Cr5B3 (space group I4/mcm), -1.5% biaxial strain in the (001) plane by hybrid DFT (HSE06) → calculated band gap 0.0 eV [measured: unstrained Cr5B3 (I4/mcm): band gap 0 eV (metallic, no gap)]
ScAl4N5 (space group Immm), -3.6% biaxial strain in the (001) plane, other dimensions held by DFT (PBEsol) → photon energy at which the absorption coefficient reaches 10 μm⁻¹ 3.922 eV, reflectance R at λ = 589 nm 20.67 %, refractive index n (λ = 589 nm) 2.666, 589 nm extinction coefficient 0.061, refractive index n (λ = 193 nm) 2.783, 193 nm extinction coefficient 0.687 [measured: Al0.8Sc0.2N (wurtzite, P63mc): refractive index 2.124 (film, at 1550 nm, in the basal plane, prism coupling)]
ordered KSn2Se0.5S3.5 (space group P1), +2% biaxial strain in the (010) plane by hybrid DFT (HSE06) → longest K bond length in the first coordination shell 4.095 Å
Cd2MgZn3S6 (space group Pm) by hybrid DFT (HSE06) → calculated Eg (direct) 2.800 eV
Ni3In (space group Pm-3m) by PET-OMat-S (machine-learned potential) → cell volume per atom 13 A^3/atom
Cd2SnSe3S (space group Cm), +2.4% uniaxial strain along [001] by DFT (PBEsol) → calculated Eg (direct) 0.978 eV
TiV3In2C2 (space group P3m1) by SevenNet-0 (machine-learned potential) → polycrystalline shear modulus in the Voigt-Reuss-Hill approximation 47.61 GPa, Hill Young's modulus EH 128.5 GPa, elastic constant C11 203.6 GPa, elastic constant C12 111.8 GPa, elastic constant C13 107.0 GPa, elastic constant C33 221.1 GPa
LaPtGaSi (space group Cmcm) by DFT (PBEsol) → cell volume per atom 20 A^3/atom
Na2Li2HfS2O2 (space group C2/m) by DFT (PBEsol) → electron band mass 0.55 m0
AlBN2 (space group P-4m2), -3% biaxial strain in the (110) plane by PET-OMat-S (machine-learned potential) → cell volume per atom 8 A^3/atom
BiSe2 (space group C2/m), +1.5% biaxial strain in the (001) plane by HSEsol → calculated band gap 1.2 eV
IrCoSi (space group P4/nmm) by DFT (r2SCAN) → density of electronic states g(E) within roughly 0.2 eV on either side of the Fermi level 0.992 states/eV per atom
Mn2Ni3AlS8 (space group R-3m) by r2SCAN+rVV10 → cell volume per atom 17 A^3/atom
MnCdAl2 (space group I4/mmm) by MACE-MPA-0 (machine-learned potential) (remark: not the ground state) → B0 80 GPa
Fe4O5 (space group Cmcm) by r2SCAN+rVV10 (remark: not the ground state) → calculated band gap 0.0 eV
Ag3BiSe4 (space group Pc) by DFT (PBEsol) → cell volume per atom 27 A^3/atom
Mg4Sn3 (space group Immm), at 0.5 GPa by HISS → density of electronic states g(E) within roughly 0.2 eV on either side of the Fermi level 0.300 states/eV per atom
Hg2Zn4SSe5 (space group Cm) by Stillinger-Weber (force field) → cell volume per atom 24 A^3/atom
krypton difluoride (KrF2) (space group P42/mnm), at 4 GPa by HSEsol+SOC (remark: doubtful: it includes the strain energy of another functional's geometry) → ΔH relative to I4/mmm 34.73 meV/atom
ordered Ta0.5Nb0.5B2 (space group P6/mmm) by N12 → calculated band gap 0.0 eV
Nb5Mo3 (space group P4/mmm) by PET-MAD-S 1.6 (machine-learned potential) → cell volume per atom 17 A^3/atom
tetragonal SrCuO2, -2.4% biaxial strain in the (100) plane by DFT-LDA → cell volume per atom 12 A^3/atom
USn3 (space group P4/mmm) by DFT-LDA → cell volume per atom 23 A^3/atom [measured: USn3 (Pm-3m): volume 24.75 Å³/atom (diffraction)]
ordered ScGa2Al0.5In0.5O6 (space group C2), +2% uniaxial strain along [100], other dimensions held by DFT (r2SCAN) → electron band mass 0.35 m0
Sr2CoGe (space group R3m), +2% uniaxial strain along [0001] by PBEsol+DMFT → highest long-lived on-site d-electron moment in the paramagnetic (PM) phase 0.324 Bohr magnetons, largest instantaneous d-shell magnetic moment 1.420 Bohr magnetons, effective mass enhancement 1.307
Nb5MoSn2 (space group P-4m2) by PET-OMat-S (machine-learned potential) → cell volume per atom 19 A^3/atom
SrAuIn (space group Pnma) by DFT (r2SCAN) → longest Sr bond length in the first coordination shell 4.091 Å
Mo2Cr3C2 (space group C2/m), +1.2% uniaxial strain along [100] by DFT (r2SCAN) → longest Cr bond length in the first coordination shell 2.091 Å, average transverse strain -0.408 %
D024 TiPt3 by DFT (r2SCAN) → cell volume per atom 15 A^3/atom [measured: TiPt3 (P-3m1): volume 14.61 Å³/atom (diffraction)]
CoSb2-type iridium pernitride, -2.25% biaxial strain in the (100) plane, other dimensions held by DFT (r2SCAN) → calculated band gap 0.5 eV
ordered Mg0.5Zn0.5PbP2O8 (space group C2/m) by DFT (r2SCAN) → average of the 6 shortest interatomic distances from the Pb site 2.183 Å
GeCu2O4 (space group C2/c), -1% biaxial strain in the (110) plane by PBEsol+DMFT → highest long-lived on-site d-electron moment in the paramagnetic (PM) phase 0.858 Bohr magnetons, largest instantaneous d-shell magnetic moment 0.940 Bohr magnetons